{"compound": "MoRuHg", "space_group": "I4mm, tetragonal", "system": "constrained to the MoRuAu lattice", "method": "PBEsol", "remark": "without LO-TO splitting", "highest zone-center phonon [cm⁻¹]": 242}
{"compound": "ordered Ba2Mg0.5Zn0.5", "space_group": "P4/mmm, tetragonal", "method": "PBEsol", "lowest optical phonon at the zone centre (negative if imaginary) [cm⁻¹]": 28.74}
{"compound": "V4C3", "space_group": "Cmmm", "method": "HSE12s", "calculated band gap [eV]": 0.0}
{"compound": "Sc4Al3InO12", "space_group": "P-1, triclinic", "method": "PBEsol", "static dielectric constant": 24}
{"compound": "B3N2P", "space_group": "I-4m2, tetragonal", "method": "PET-MAD-S 1.6 (machine-learned potential)", "shear modulus (Hill average) [GPa]": 210.3, "Young's modulus (Hill average) [GPa]": 493.6, "elastic constant C11 [GPa]": 423.1, "elastic constant C12 [GPa]": 72.79, "elastic constant C13 [GPa]": 200.3, "elastic constant C33 [GPa]": 559.3}
{"compound": "LaMgAsO", "space_group": "P4/nmm, tetragonal", "method": "r2SCAN+rVV10", "formation energy [eV per atom]": -2.3}
{"compound": "fergusonite lanthanum niobate", "system": "+0.8% uniaxial deformation along [001]", "method": "HSE06", "calculated smallest direct gap [eV]": 5.475, "experiment": "unstrained LaNbO4 (monoclinic fergusonite, C2/c): band gap = 4.35 eV (powder, UV-vis diffuse reflectance)"}
{"compound": "Mg2SnGeP4", "space_group": "I-4, tetragonal", "method": "optB88-vdW", "remark": "doubtful", "electron effective mass [electron masses]": 0.16}
{"compound": "NaVCl6", "space_group": "R-3, rhombohedral", "method": "PBEsol", "formation energy [eV per atom]": -1.2}
{"compound": "Zr4GaSiC2", "space_group": "P-6m2, hexagonal", "method": "r²SCAN", "volume [Å³ per atom]": 17}
{"compound": "scheelite-type hafnium germanate", "method": "r²SCAN", "lowest optical phonon at the zone centre (negative if imaginary) [cm⁻¹]": 143.5, "mean lattice thermal conductivity at 300 K [W/(m K)]": 12.67, "lattice thermal conductivity across the c axis at 300 K [W/(m K)]": 13.99, "lattice thermal conductivity along the c axis at 300 K [W/(m K)]": 10.04, "mean lattice thermal conductivity at 300 K with a single isotope of each element [W/(m K)]": 12.80}
{"compound": "InSbSe3", "space_group": "Cmc21", "system": "-3% uniaxial strain along [100]", "method": "rVV10", "calculated band gap [eV]": 0.4, "experiment": "unstrained InSbSe3 (Pnma): band gap = 0.92 eV (optical measurement)"}
{"compound": "orthorhombic silicon disulfide", "method": "r2SCAN+D3(BJ)", "lattice constant a [Å]": 5.487, "lattice constant b [Å]": 9.576, "lattice constant c [Å]": 5.512, "density [g/cm³]": 2.115, "mean distance to the nearest neighbour [Å]": 2.129, "experiment": "a = 5.564 Å (structure determination, on the paper's own axes), density = 2.02 g/cm³ (orthorhombic)"}
{"compound": "La3YSe8", "space_group": "Cm", "method": "PBEsol", "formation energy [eV per atom]": -1.6}
{"compound": "GaAl2P3", "space_group": "Imm2, orthorhombic", "system": "(001) biaxial strain, ε∥ = +3%, ε⊥ = 0", "method": "RS-DDH", "calculated band gap [eV]": 2.1}
{"compound": "MgHf2Sn", "space_group": "P4/mmm, tetragonal", "method": "PET-OMAD-S (machine-learned potential)", "volume [Å³ per atom]": 21}